Ge1 Li2 S1 Se2 (Imm2) by PBEsol (remark: without LO-TO splitting) -> highest-frequency Γ mode without LO–TO splitting 374 cm⁻¹
ordered SrZn0.75Hg0.25As (P1) by MACE-MPA-0 (machine-learned potential) -> VRH shear modulus G 17.05 GPa, Young's modulus E in the Hill approximation 44.80 GPa, polycrystalline Poisson's ratio ν (Hill average) 0.314, speed of sound (longitudinal, polycrystalline) 3.407 km/s, S-wave velocity of the polycrystalline material 1.775 km/s, elastic-constant Debye temperature T_D 197.7 K
ordered TaMoSe2.5Te1.5 (P3m1) by N12-SX -> net magnetization 0.1 Bohr magnetons per atom
Mo7 Ta1 (P4/mmm) by PBEsol (remark: doubtful) -> near-Fermi-level density of states (DOS, window half-width ≈ 0.2 eV) 0.500 states/eV per atom
Si1 Ta1 Ti1 (I4/mmm) by PBEsol (remark: doubtful: it relaxed to a cell whose proportions differ from the given one's by over 8%) -> volume 16 Å³ per atom
Mo1 Ni2 Pt1 (Pmm2) by r²SCAN (remark: doubtful) -> dimensionless electron–phonon coupling λ_el-ph 0.667, average distance an electron travels between collisions at 300 K 2.838 nm
Au3 Cd1 Sc4 (R-3m), at a pressure of 3 GPa by r²SCAN (remark: without LO-TO splitting) -> highest-frequency Γ mode without LO–TO splitting 230 cm⁻¹
Al4 Ca3 Sn2 (P-62m) by SCAN+rVV10 -> volume 23 Å³ per atom
sinoite (disilicon dinitride oxide) by PBEsol -> volume 12 Å³ per atom; vs experiment: volume 11.76 Å³/atom (diffraction)
Cs2 F4 Sr1 (I4/mmm), -1% equibiaxial strain in (001) by PBEsol+D3(BJ) -> volume 22 Å³ per atom
Pb1 Se5 Sr4 (I4/m), keeping the Sr4PbS5 lattice by r²SCAN -> mean nearest-neighbour distance 3.008 Å, mean bond length between the Se site and its 6 nearest neighbours 3.016 Å
Bi1 Hg1 O1 Se1 (C2) by PBEsol -> enthalpy of formation -0.7 eV atom⁻¹